Calculated properties

- hexagonal Cs₃As (P6₃cm): PBE volume per atom 50.4 Å^3/atom [experiment: volume = 46.77 Å³/atom (293 K, diffraction)]
- CsCl-type TlI (Pm-3m): LAK volume per atom 41.5 Å^3/atom [experiment: volume = 36.99 Å³/atom (diffraction)]
- orthorhombic NaBaP₃O₉ (P2₁2₁2₁): LDA volume per atom 13.3 Å^3/atom [experiment: volume = 14.02 Å³/atom (diffraction)]
- rock-salt LaP (Fm3̄m): HSEsol volume per atom 27.1 Å^3/atom [experiment: volume = 27.34 Å³/atom (diffraction)]
- C15 ZrZn₂ (Fd3̄m): BLYP volume per atom 17.7 Å^3/atom [experiment: volume = 16.86 Å³/atom (diffraction)]
- tetragonal PtHg₂ (P4/mmm): OFR2 volume per atom 21.9 Å^3/atom [experiment: volume = 21.33 Å³/atom (diffraction)]
- tetragonal TbB₄ (P4/mbm): rev-vdW-DF2 volume per atom 10.1 Å^3/atom [experiment: volume = 10.22 Å³/atom (diffraction)]
- B2 YCu: PET-OMat (a learned potential that was trained on PBE), at its own relaxed structure and not DFT's volume per atom 20.9 Å^3/atom
- tetragonal CsAg₅Te₃ (P4₂/mnm): MS2 volume per atom 26.6 Å^3/atom [experiment: volume = 27.51 Å³/atom (diffraction)]
- filled skutterudite LaRu₄P₁₂: optB88-vdW volume per atom 15.9 Å^3/atom
- triclinic Hg₇InS₆Cl₅ (P1̄): PBEsol volume per atom 25.2 Å^3/atom [experiment: volume = 25.02 Å³/atom (293 K, diffraction)]
- LiCaAlF6 (P-31c): MS2 volume per atom 11.6 Å^3/atom [experiment: volume = 11.57 Å³/atom (diffraction)]
- Ba3Zr2S7 (P42/mnm): PBEsol volume per atom 26.0 Å^3/atom [experiment: volume = 26.32 Å³/atom (153 K, diffraction)]
- rock-salt AgF: r2SCAN volume per atom 14.9 Å^3/atom [experiment: volume = 14.89 Å³/atom (diffraction)]
- alpha-Na₂B₄O₇ (P1̄): r2SCAN0 volume per atom 11.1 Å^3/atom [experiment: volume = 11.34 Å³/atom (298 K, diffraction)]
- ZnAl₂O₄ spinel (Fd3̄m): revPBE volume per atom 9.9 Å^3/atom [experiment: volume = 9.46 Å³/atom (diffraction)]
- hexagonal Sc₅Pb₃ (P6₃/mcm): LAK volume per atom 25.2 Å^3/atom [experiment: volume = 23.90 Å³/atom (diffraction)]
- monoclinic TaNi₃ (P2₁/m): B3LYP volume per atom 12.4 Å^3/atom [experiment: TaNi3 (Pmmn): volume = 12.22 Å³/atom (diffraction)]
- Bi2Fe4O9 (Pbam): LAK volume per atom 14.0 Å^3/atom [experiment: volume = 13.43 Å³/atom (diffraction)]
- K2FeGe3Se8 (P21): PBE volume per atom 30.9 Å^3/atom [experiment: volume = 28.22 Å³/atom (153 K, diffraction)]
- orthorhombic TlHgCl₃ (Pnma): AM05 (remark: it relaxed far from the starting structure) volume per atom 32.5 Å^3/atom
- Co2Al5 (P63/mmc): MS2 volume per atom 13.5 Å^3/atom [experiment: volume = 13.67 Å³/atom (diffraction)]
- monoclinic K₄Ge(P₂S₆)₂ (C2/c): optB86b-vdW volume per atom 25.2 Å^3/atom [experiment: volume = 25.91 Å³/atom (293 K, diffraction)]
- orthorhombic Cu₂CdSiS₄ (Pmn2₁): PBEsol volume per atom 18.6 Å^3/atom [experiment: volume = 19.24 Å³/atom (diffraction)]
- orthorhombic Cs₂HgSe₂ (Pbam): revPBE+D3 volume per atom 41.5 Å^3/atom [experiment: volume = 39.83 Å³/atom (100 K, diffraction)]
- orthorhombic CsLiSO₄ (Pnma): vdW-DF-cx volume per atom 16.2 Å^3/atom [experiment: volume = 16.19 Å³/atom (diffraction)]
- tetragonal Ta₅Ge₃ (I4/mcm): vdW-DF2 volume per atom 17.8 Å^3/atom
- PbAlO(BO3) (Pnma): PBEsol volume per atom 11.6 Å^3/atom [experiment: volume = 11.33 Å³/atom (diffraction)]
- trigonal MgBr₂ (P3̄m1): PBE volume per atom 31.6 Å^3/atom
- orthorhombic Ba₂InSbSe₅ (Cmc2₁): r2SCAN+D4 volume per atom 30.2 Å^3/atom [experiment: volume = 29.56 Å³/atom (153 K, diffraction)]
- rock-salt SmTe (Fm3̄m), 4f states included as valence states: r2SCAN+U volume per atom 36.8 Å^3/atom
- orthorhombic BaFeF₄ (Cmc2₁): HSE06+D3 volume per atom 15.1 Å^3/atom [experiment: volume = 15.33 Å³/atom (diffraction)]